Calculations on HfZr3Ti4Mn4Ru4 (space group P-43m) with GGA-PBEsol yield an aggregate shear-wave velocity V_S of 3.009 km s⁻¹ and a Debye temperature Θ_D from the average sound velocity of 408.5 K. Calculations on the Bi_{Se} defect (next to 1 Cu and 2 Sc) in BaScCuSe3 (space group P21/m, monoclinic) (1-in-12 replacement) with GGA-PBEsol yield a substitution energy E_sub of 3.17 eV. With GGA-PBEsol, we obtain for a (001)-oriented surface of MnPd10 (space group C2/m, monoclinic) (thickness t = 11.8 Å) a specific surface energy of 2.04 J/m². With HSE, we obtain for the V_{Sr}^{0} defect in Sr2ScSbO6 (space group I4/m, tetragonal) (30-atom supercell) (remark: doubtful: a hybrid seldom loses a moment, so this one has probably kept a false state from its start) a theoretical largest eigenvalue gap in the neighborhood of the Fermi level of 5.558 eV, a theoretical energy gap between occupied and unoccupied states of 0.000 eV, a net spin magnetization integrated over the cell of 0.000 Bohr magnetons and a largest local magnetic moment (spin contribution) of 0.001 Bohr magnetons. Calculations on Fe3Pd2Pt2Ni2 (space group Cm) with SevenNet-0 (machine-learned potential) (remark: doubtful: it relaxed to a cell whose proportions differ from the given one's by over 8%) yield an average volume per atom of 13.2 Å³/atom. With r²SCAN, we obtain for the (010) surface of HfAu5 (space group Cmmm) (6.0 Å film) a mean density of states in a window of roughly ±0.2 eV centred on E_F of 0.710 states/eV per atom. Calculations on a (100)-oriented surface of SrScIn (space group P4/nmm, tetragonal) (thickness t = 4.9 Å) with r²SCAN+SOC (remark: doubtful: the gap is so narrow that the bands may be crossed or inverted) yield a theoretical minimum direct energy gap of 0.412 eV. Calculations on RuO2 (space group P42/mnm, tetragonal) with PET-OMAD-S (machine-learned potential) yield an average volume per atom of 10.3 Å³/atom. As measured, it has a volume of 10.45 Å³/atom (diffraction). Calculations on a (100)-oriented surface of InGa2P3 (space group C2, monoclinic) (thickness t = 5.9 Å) with HISS+SOC yield a theoretical band gap E_g of 1.44 eV. With r²SCAN, we obtain for the Cl_{N} defect in Mg3AuN (space group Pm-3m, cubic) (1-in-8 replacement) (remark: doubtful) a mean density of states in a window of roughly ±0.4 eV centred on E_F of 0.301 states/eV per atom. Calculations on the Rh_{Ir} defect in Ca4IrO6 (space group R-3c, rhombohedral) (1-in-4 replacement) with GGA-PBEsol yield a net spin magnetization integrated over the cell of 4 Bohr magnetons and a largest local magnetic moment (spin contribution) of 0.588 Bohr magnetons. Calculations on the V_{Pt}^{0} defect in Mg3Pt2Au (space group P4/mmm, tetragonal) (54-atom supercell, referenced to the pure elements) with r²SCAN+SOC (remark: doubtful: it includes the strain energy of another functional's geometry) yield a ΔE_f of 1.80 eV. With PET-MAD-S 1.6 (machine-learned potential), we obtain for a (010)-oriented surface of ordered In0.8Ga0.2Te0.6Se0.4 (space group R3m, rhombohedral) (thickness t = 6.3 Å) a specific surface energy of 0.25 J/m². With GGA-PBEsol, we obtain for a (11-20)-oriented surface of IrRhCoNi (space group R3m, rhombohedral) (thickness t = 3.9 Å) a mean density of states in a window of roughly ±0.2 eV centred on E_F of 1.692 states/eV per atom, a spin polarisation of the electronic states near the Fermi level of -24.91 % and a largest local magnetic moment (spin contribution) of 1.890 Bohr magnetons. Calculations on LaY2Ga6 (space group R-3m, rhombohedral) with GGA-PBEsol yield a mean density of states in a window of roughly ±0.4 eV centred on E_F of 0.479 states/eV per atom, a VRH shear modulus G of 57.84 GPa, a VRH-averaged elastic modulus E of 139.5 GPa, a highest phonon frequency at q = 0 for the cell used in the calculation of 275.5 cm-1, an alloy formation enthalpy from the P6/mmm parent compounds LaGa2 and YGa2 of 9.530 meV atom⁻¹ and a Poisson's ratio ν_H in the Hill approximation of 0.206. With GGA-PBEsol, we obtain for Mg substituting for Ti in tetragonal BaTiO3 (space group P4mm) (25% Mg) a net spin magnetization integrated over the cell of 1.994 Bohr magnetons and a largest local magnetic moment (spin contribution) of 0.114 Bohr magnetons. With r²SCAN, we obtain for the Cs_{Ba} defect in Ba2Au3AgGa4 (space group C222, orthorhombic) (1-in-6 replacement) a mean density of states in a window of roughly ±0.4 eV centred on E_F of 0.485 states/eV per atom. With HSEsol, we obtain for Hf2TiVO8 (space group Imm2, orthorhombic) a largest local magnetic moment (spin contribution) of 0.986 Bohr magnetons. With DFT-LDA, we obtain for the P_{S} defect (4-fold site) in Bi2OS2 (space group Cmme, orthorhombic) (1-in-12 replacement) (remark: doubtful) a net spin magnetization integrated over the cell of 0.461 Bohr magnetons and a largest local magnetic moment (spin contribution) of 0.255 Bohr magnetons. Calculations on the Bi_{Te} defect (next to 1 Cd and 3 Hg) in ordered Cd0.75Hg0.25S0.5Te0.5 (space group R3m, rhombohedral) (1-in-8 replacement) with SCAN+rVV10 (remark: doubtful: the moment doesn't fit the electron count, so bands are partly filled on this k-mesh) yield a net spin magnetization integrated over the cell of 0.635 Bohr magnetons and a largest local magnetic moment (spin contribution) of 0.095 Bohr magnetons. With r²SCAN, we obtain for the V_{Pd}^{0} defect (next to 4 Pd, 1 Ti and 9 Zn) in TiPd2Zn3 (space group P4mm, tetragonal) (24-atom supercell) an average outward relaxation of the first-neighbor shell around the defect of -0.058 Å and a largest atomic shift in the host crystal of 0.186 Å. Calculations on the Ag_{Pd} defect (next to 12 Pd) in CoPd3 (space group P4/mmm, tetragonal) (1-in-24 replacement) with GGA-PBEsol (remark: doubtful) yield a net spin magnetization integrated over the cell of 23.12 Bohr magnetons. Calculations on a (001)-oriented surface of PbF3 (space group Fm-3m, cubic) (thickness t = 13.5 Å) with GGA-PBEsol yield a theoretical band gap E_g of 1.73 eV. With HSE, we obtain for ordered Mg0.25Cd0.5Hg0.25Se (space group I-42m, tetragonal) an average volume per atom of 28.4 Å³/atom. Calculations on an ultrathin sheet of Ni5GeS2 (space group I4/mmm, tetragonal) (layer number N = 1) with r²SCAN yield a theoretical band gap E_g of 0.00 eV. With r²SCAN, we obtain for a (010)-oriented surface of Ba2TiS3Se (space group Immm, orthorhombic) (thickness t = 4.9 Å) an avg. NN distance r_NN of 2.605 Å, a z_max − z_min of the slab's atomic positions of 4.035 Å and a minimum distance between any two atoms of 2.411 Å. With GGA-PBEsol, we obtain for Nb2PtNi (space group P4/mmm, tetragonal) a mean density of states in a window of roughly ±0.4 eV centred on E_F of 0.722 states/eV per atom. With GGA-PBEsol, we obtain for Y2IrNi3Ga4 (space group P-4m2, tetragonal) a mean density of states in a window of roughly ±0.4 eV centred on E_F of 0.611 states/eV per atom. With SG4, we obtain for Bi substituting for Te in AuSbTe2 (space group Cmmm) (1 in 16) (remark: doubtful: it includes the strain energy of another functional's geometry) a substitution energy E_sub of 0.08 eV. With MACE-MPA-0 (machine-learned potential), we obtain for PdPt2Zn2O8 (space group C2, monoclinic) a VRH shear modulus G of 26.76 GPa, a VRH-averaged elastic modulus E of 74.82 GPa, a highest phonon frequency at q = 0 for the cell used in the calculation of 605.1 cm-1, an alloy formation enthalpy from the C2/m parent compounds Pd3Zn2O8 and Pt3Zn2O8 of -1.679 meV atom⁻¹, a Poisson's ratio ν_H in the Hill approximation of 0.398 and a polycrystalline P-wave velocity of 4.425 km s⁻¹. Calculations on Sb substituting for Ge (5-fold site) in LaNiGe3 (space group I4mm) (1 in 15) with r²SCAN yield a substitution energy E_sub of 0.55 eV. With HSE, we obtain for a (001)-oriented surface of KCuS (space group Pnma, orthorhombic) (thickness t = 9.3 Å) a valence band maximum below the vacuum level of 4.48 eV.